C3H12BN (R3m): calculated and measured properties

Lattice constant a
- calculated, rVV10: 8.809 Å
- lab: 9.079 Å (single crystal, 150 K, single-crystal X-ray diffraction)

Lattice constant c
- calculated, rVV10: 5.781 Å
- lab: 5.892 Å (single crystal, 150 K, single-crystal X-ray diffraction)

Volume
- calculated, r2SCAN+D3(BJ): 7.646 Å³/atom
- calculated, rVV10: 7.618 Å³/atom
- calculated, r2SCAN+rVV10: 7.61 Å³/atom
- calculated, PET-OMAD-S+D3(BJ) (machine-learned potential): 7.412 Å³/atom
- calculated, HSE06+D3(BJ): 7.571 Å³/atom
- calculated, SCAN+rVV10: 7.402 Å³/atom
- lab: 8.25 Å³/atom (150 K, diffraction)